First-principles data

B2 CoGa was studied in DFT (PBE), where its volume equals 12 A^3/atom. In the lab, it shows a volume of 11.92 Å³/atom (diffraction).

Al$_3$P$_2$As [#156] (-1% uniaxial strain along [0001]) was studied in PBE+D3(BJ), where its volume equals 21 A^3/atom.

Bi2ScFeO6 [R3] was studied in DFT (PBEsol), where its volume equals 13 A^3/atom.

Within MACE-MPA-0 (machine-learned potential), Hg2SeTe [P3m1] is found to have a volume of 34 A^3/atom.

Within DFT-LDA, fluorite-type stannic oxide is found to have a volume of 11 A^3/atom. In experiments on SnO2 (P42/mnm), the volume is 11.91 Å³/atom (diffraction).

Ga$_3$As$_2$Sb [#119] was studied in r2SCAN meta-GGA, where its volume equals 25 A^3/atom.

Within DFT-LDA, marcasite-type OsAs$_2$ (+0.5% biaxial strain in the (010) plane) is found to have a volume of 17 A^3/atom. In the lab, unstrained OsAs2 (Pnnm) shows a volume of 16.66 Å³/atom (298 K, diffraction).

Within r2SCAN+rVV10, HgZnSeTe [#160] is found to have a volume of 29 A^3/atom.

Within DFT (PBE), cobalt triantimonide (CoSb$_3$) [#204] is found to have a volume of 24 A^3/atom. Measurements on it find a volume of 23.69 Å³/atom (diffraction).

Hf$_2$SSe$_3$ [#164] (-1% biaxial strain in the (0001) plane) was studied in CHGNet 0.3.0+D3(BJ) (machine-learned potential), where its volume equals 23 A^3/atom.

Within DFT (PBE), WMoN$_2$ [#156] is found to have a volume of 10 A^3/atom.

Within r2SCAN meta-GGA, CoPdNiSi$_6$ [#44] is found to have a volume of 14 A^3/atom.

Within MACE-MPA-0 (machine-learned potential), Ga$_2$NP [#160] is found to have a volume of 16 A^3/atom.

Within PET-OMAD-S (machine-learned potential), Ba2SrSi6 [P-3m1] (+0.75% biaxial strain in the (10-10) plane) is found to have a volume of 24 A^3/atom.

Within DFT (PBEsol), Ca$_2$TiVO$_6$ [#123] (remark: doubtful) is found to have a volume of 11 A^3/atom.

Within DFT (PBE), La$_2$FeNiGa$_4$ [#38] (+3.6% biaxial strain in the (001) plane) is found to have a volume of 21 A^3/atom.